DFT results

HISS gives AuZn2Ga [P4/mmm] a volume of 16.0 Å³ per atom.
OFR2 predicts that famatinite-type AsCu₃Se₄ (-0.8% uniaxial strain along [001]) has a volume of 21.0 Å³ per atom.
r2SCAN+SOC gives Sc2SbBi [P63/mmc] (at 2 GPa) a volume of 25.7 Å³ per atom.
HSE06 gives Au₈CaPd₂Sr [Imm2] a volume of 20.6 Å³ per atom.
HSE06+D3 gives ClInS [P3m1] a volume of 28.7 Å³ per atom.
r2SCAN+D3(BJ) predicts that GaIn₃S₂Se₂ [R3m] (-1.5% uniaxial strain along [11-20]) has a volume of 26.5 Å³ per atom.
PET-OMat-S (machine-learned potential) predicts that BeIn2SnAs2P2 [C2] (at 2 GPa) has a volume of 23.8 Å³ per atom.
HSE06 predicts that AgPt₂Zn [Pmmm] has a volume of 15.3 Å³ per atom.
HSE06 predicts that HfCu4Zn [F-43m] has a volume of 13.8 Å³ per atom.
PBEsol gives Ir₃V [Pm3̄m] (+3% uniaxial strain along [001]) a volume of 13.8 Å³ per atom. Experiment gives unstrained Ir3V (Pm-3m) a volume of 13.85 Å³/atom (diffraction).
r2SCAN+rVV10 predicts that AsCo₂SiY [Fmm2] has a volume of 14.9 Å³ per atom.
optB88-vdW gives NbRuSi [I4mm] a volume of 14.8 Å³ per atom.